KGdP4O12 (C2/c): theory against experiment

Volume: calculated: r2SCAN 13.26 Å³/atom | expt.: 13.38 Å³/atom (diffraction)